Computed values

- HfSn2PtS8 (P3m1), under biaxial strain of +1.2% in the (0001) plane: TM theoretical minimum vertical band gap 1.538 eV
- NiPtO4 (P-3m1), uniaxially strained by -2% along [0001]: rVV10 theoretical minimum vertical band gap 0.532 eV
- NaAlGeSe4 (I-4): HSE06 theoretical minimum vertical band gap 3.147 eV, reciprocal of the direction-averaged inverse hole effective mass 1.389 m₀
- Ag2MgSnS4 (I-42m): HSE06 theoretical minimum vertical band gap 1.675 eV
- TlZnSbBr6 (P312), on the lattice of TlCdSbBr6: DD-r2SCANH theoretical minimum vertical band gap 4.011 eV
- SnBrI (Pnma): HSE06 theoretical minimum vertical band gap 3.076 eV, reciprocal of the direction-averaged inverse hole effective mass 0.548 m₀
- stannite Cu2CdSnSe4, uniaxially strained by -1% along [100]: HSE06 theoretical minimum vertical band gap 0.636 eV [lab value: unstrained Cu2CdSnSe4 (tetragonal, I-42m): band gap 0.89 eV]
- BaSnO3 (R-3m): LDA theoretical minimum vertical band gap 2.707 eV [lab value: BaSnO3 (cubic perovskite, Pm-3m): smallest direct gap 3.1 eV (single crystal, optical transmission)]